Task: estimate the DFT (r2SCAN) result for HfCo4Ge6 in I-42m (+1% uniaxial strain along [110], other dimensions held).
Answer: average DOS within approximately ±0.4 eV of the Fermi level 0.486 states/eV per atom, energy relative to the unstrained structure 0.782 meV per atom and σ_uniaxial (tensile > 0) 1.996 GPa

Q: What does DFT (PBEsol) give for Fe2CoNi2Ir7 in Cmm2, no. 35?
A: The average DOS within approximately ±0.4 eV of the Fermi level is 1.215 states/eV per atom, the spin polarization P close to the Fermi level is 0.69 % and the largest atomic spin magnetic moment is 2.310 Bohr magnetons.

Q: What does PBEsol+D3(BJ) give for NpSi3 in P4/mmm, no. 123 ((001) biaxial strain, ε = +1.6%)?
A: The average DOS within approximately ±0.4 eV of the Fermi level is 1.095 states/eV per atom, the largest atomic spin magnetic moment is 2.050 Bohr magnetons, the energy relative to the unstrained structure is 7.421 meV per atom and the average in-plane stress (σxx + σyy)/2 (tensile > 0) is 4.567 GPa.

Q: What does HSE12s give for Ti4NbW3Cu4 in Pmm2, no. 25?
A: The average DOS within approximately ±0.4 eV of the Fermi level is 0.537 states/eV per atom.

Task: estimate the OFR2 result for SrCd6Zn4 in P-6m2, no. 187.
Answer: average DOS within approximately ±0.4 eV of the Fermi level 0.288 states/eV per atom

Task: estimate the DFT (LDA) result for Pt5SSe8Te in P3m1, no. 156.
Answer: average DOS within approximately ±0.4 eV of the Fermi level 0.295 states/eV per atom

Task: estimate the OFR2 result for Nb2Ru2GeSi in Pmc21, no. 26.
Answer: average DOS within approximately ±0.4 eV of the Fermi level 0.664 states/eV per atom

Task: estimate the optPBE-vdW result for Pd5RhCo10 in C222, no. 21.
Answer: average DOS within approximately ±0.4 eV of the Fermi level 1.161 states/eV per atom, spin polarization P close to the Fermi level -59.10 % and largest atomic spin magnetic moment 1.788 Bohr magnetons

Q: What does DFT (r2SCAN) give for Sc3CoRh2Pt6 in C2/m, no. 12 (-3.6% equibiaxial strain in (001), other strain components zero)?
A: The average DOS within approximately ±0.4 eV of the Fermi level is 0.608 states/eV per atom, the spin polarization P close to the Fermi level is -10.04 %, the largest atomic spin magnetic moment is 1.986 Bohr magnetons and the average in-plane stress (σxx + σyy)/2 (tensile > 0) is -22.18 GPa.

Task: estimate the hybrid DFT (HSE06) result for Co2Ni2CuRu2 in Pm.
Answer: average DOS within approximately ±0.4 eV of the Fermi level 0.374 states/eV per atom, spin polarization P close to the Fermi level -15.24 % and largest atomic spin magnetic moment 2.201 Bohr magnetons

Task: estimate the HSE06+D3(BJ) result for ScGa2Sb3As6 in P3m1, no. 156.
Answer: average DOS within approximately ±0.4 eV of the Fermi level 0.270 states/eV per atom

Task: estimate the DFT (r2SCAN) result for Cu9AuSn2 in P4/mmm, no. 123.
Answer: average DOS within approximately ±0.4 eV of the Fermi level 0.282 states/eV per atom, isotropic shear modulus μ (Hill approximation) 48.90 GPa, VRH-averaged elastic modulus E 131.0 GPa, C11 183.7 GPa, C12 102.0 GPa and C13 120.9 GPa

Task: estimate the N12 result for MnNi2 in C2/m, no. 12 (+1.5% uniaxial deformation along [010]).
Answer: average DOS within approximately ±0.4 eV of the Fermi level 1.200 states/eV per atom and largest atomic spin magnetic moment 2.950 Bohr magnetons

Q: What does DFT (PBEsol) give for Cr3C in Pnma, no. 62?
A: The average DOS within approximately ±0.4 eV of the Fermi level is 0.840 states/eV per atom, the isotropic shear modulus μ (Hill approximation) is 159.0 GPa, the VRH-averaged elastic modulus E is 408.5 GPa, the isotropic Poisson ratio (VRH) is 0.284, the speed of sound (longitudinal, polycrystalline) is 8.448 km/s and the speed of sound (shear waves, polycrystal) is 4.637 km/s.

Task: estimate the DFT (r2SCAN) result for TiNbMo14 in Cmmm, no. 65 (-1.5% uniaxial deformation along [001]).
Answer: average DOS within approximately ±0.4 eV of the Fermi level 0.543 states/eV per atom and σ_uniaxial (tensile > 0) -4.479 GPa

Task: estimate the DFT (PBEsol) result for ZrAuIn in P-43m, no. 215.
Answer: average DOS within approximately ±0.4 eV of the Fermi level 0.810 states/eV per atom and total energy with respect to the F-43m-ordered phase 283.0 meV per atom

Q: What does DFT (PBEsol) give for Ta2Nb2SiC2 in R3m (R3m order with 14% unlike pairs)?
A: The average DOS within approximately ±0.4 eV of the Fermi level is 0.602 states/eV per atom and the ΔE relative to the R3m ordered structure (43% unlike pairs) is -5.633 meV per atom.

Q: What does r²SCAN+rVV10 give for HfCr2AlC2 in P63/mmc, no. 194?
A: The average DOS within approximately ±0.4 eV of the Fermi level is 0.415 states/eV per atom, the spin polarization P close to the Fermi level is 44.23 % and the largest atomic spin magnetic moment is 1.959 Bohr magnetons.

Q: What does DFT (r2SCAN) give for TaNb5P6 in Amm2, no. 38 ((100) biaxial strain, ε = -2%)?
A: The average DOS within approximately ±0.4 eV of the Fermi level is 0.239 states/eV per atom, the energy relative to the unstrained structure is 12.45 meV per atom and the average in-plane stress (σxx + σyy)/2 (tensile > 0) is -6.288 GPa.

Q: What does DFT (r2SCAN) give for Ni5Al6 in Immm, no. 71 (+2% equibiaxial strain in (001), other strain components zero)?
A: The average DOS within approximately ±0.4 eV of the Fermi level is 0.397 states/eV per atom, the energy relative to the unstrained structure is 11.22 meV per atom and the average in-plane stress (σxx + σyy)/2 (tensile > 0) is 6.974 GPa.

Q: What does rev-vdW-DF2 give for HfZr2TaSe8 in P2/m?
A: The average DOS within approximately ±0.4 eV of the Fermi level is 0.310 states/eV per atom.

Task: estimate the GFN1-xTB (tight binding) result for W3TiSe8 in P-6m2.
Answer: average DOS within approximately ±0.4 eV of the Fermi level 0.323 states/eV per atom

Q: What does MS2 give for Sb3Ga3N5As in P3m1, no. 156 (in the In3Ga3N5As lattice)?
A: The average DOS within approximately ±0.4 eV of the Fermi level is 0.295 states/eV per atom.

Q: What does DFT (r2SCAN) give for ScPd2Sb in Immm, no. 71?
A: The average DOS within approximately ±0.4 eV of the Fermi level is 0.240 states/eV per atom and the energy relative to the Fm-3m phase is -13.26 meV per atom.

Task: estimate the hybrid DFT (HSE06) result for Mn6Zn7 in R-3m, no. 166 (remark: not the ground state).
Answer: average DOS within approximately ±0.4 eV of the Fermi level 0.375 states/eV per atom, spin polarization P close to the Fermi level -53.51 % and largest atomic spin magnetic moment 4.471 Bohr magnetons

Task: estimate the DFT (r2SCAN) result for ScCo2Sn in P4/mmm, no. 123 (P4/mmm ordering, 67% unlike pairs).
Answer: average DOS within approximately ±0.4 eV of the Fermi level 0.328 states/eV per atom, spin polarization P close to the Fermi level 24.84 % and largest atomic spin magnetic moment 0.929 Bohr magnetons
As measured, ScCo2Sn (Fm-3m) has an ordered moment of 0.55 μB (for Co, magnetization at 5 K).

Q: What does mBEEF give for TaHf7N4 in P3m1, no. 156 ((0001) biaxial strain, ε = -1.6%)?
A: The average DOS within approximately ±0.4 eV of the Fermi level is 0.536 states/eV per atom.

Q: What does AM05 give for γ-brass Au9In4?
A: The average DOS within approximately ±0.4 eV of the Fermi level is 0.222 states/eV per atom.

Task: estimate the TASK result for FePtSe4 in P21/c, no. 14 (in the FeNiSe4 lattice).
Answer: average DOS within approximately ±0.4 eV of the Fermi level 0.617 states/eV per atom

Q: What does optB88-vdW give for AgSb2Br12 in P-1, no. 2?
A: The average DOS within approximately ±0.4 eV of the Fermi level is 0.864 states/eV per atom.

Task: estimate the hybrid DFT (HSE06) result for HfScIr2 in P42/mmc, no. 131 (+2.4% uniaxial deformation along [100]) (remark: doubtful: the cells may differ in a second way, such as a distortion that only some of them made, so their differences needn't come from the stated change).
Answer: average DOS within approximately ±0.4 eV of the Fermi level 0.414 states/eV per atom

Q: What does DFT (r2SCAN) give for Mn5B6 in Cmmm, no. 65 (nonmagnetic calculation)?
A: The average DOS within approximately ±0.4 eV of the Fermi level is 0.937 states/eV per atom and the total energy relative to the ferromagnetically initialized calculation is 535.9 meV per Mn atom.